DFT results

formula; space group; case; functional; remark; workfunction [eV]; expt.
GaSe (gallium selenide); P6₃/mmc; (10-10) surface, 6.5 Å film; DFT-LDA; -; 5.0; GaSe (P-6m2): work function = 5.2 eV (ultraviolet photoemission in ultrahigh vacuum)
(11-20) Ti₄SiPd surface; P-6m2; 6.7 Å film; GGA-PBEsol; -; 4.2; -
(0001) rhombohedral Bi surface; -; 11.6 Å film; PBE+D3(BJ); -; 4.2; Bi (R-3m): work function = 4.32 eV (photoelectric)
(001) alpha-Sr₂VO₄ surface; I4/mmm; 19.1 Å film; GGA-PBE; -; 1.9; -
ThCu₂Si₂ (thorium copper silicide); I4/mmm; (100) surface, 8.2 Å film; GGA-PBEsol; -; 4.1; -
NbTeSe; -; two-dimensional (2D) nanosheet; DFT-LDA; doubtful; 5.2; -
ScSb3Se2Te4; -; neutral Se-on-Sb antisite (site 1 of 3) in a sheet, 20-atom cell; GGA-PBEsol; doubtful; 5.0; -
W₂Mo₅ intermetallic; -; slab cut parallel to the (0001) plane, about 13 Å thick ({111} on the underlying cubic axes); GGA-PBEsol; -; 4.1; -